We ran DFT (PBE) on CrVO4-type PVO4 (Cmcm) (-3.6% uniaxial strain along [100], other dimensions held) (remark: not the ground state) and found that its net spin moment is 0.33 Bohr magnetons per atom.
When ordered Ga₀.₅Al₀.₅N (Pmn2₁, #31) is calculated with DFT-LDA, the theoretical density is 4.846 g cm⁻³, the avg. NN distance r_NN is 1.896 Å, the length of lattice vector a is 3.125 Å, the unit-cell parameter b is 10.81 Å and the c is 5.058 Å.
When WMoSe₂Te₂ (P-6m2, #187) is calculated with DFT-LDA, the hole eff. mass (directional harmonic avg.) is 0.718 mₑ.
We ran DFT-LDA on CsCl-type YZn ((111) plane strained biaxially by +1%) and found that its cell volume per atom is 21.3 A^3/atom. In experiments on unstrained YZn (Pm-3m), the volume is 22.56 Å³/atom (diffraction).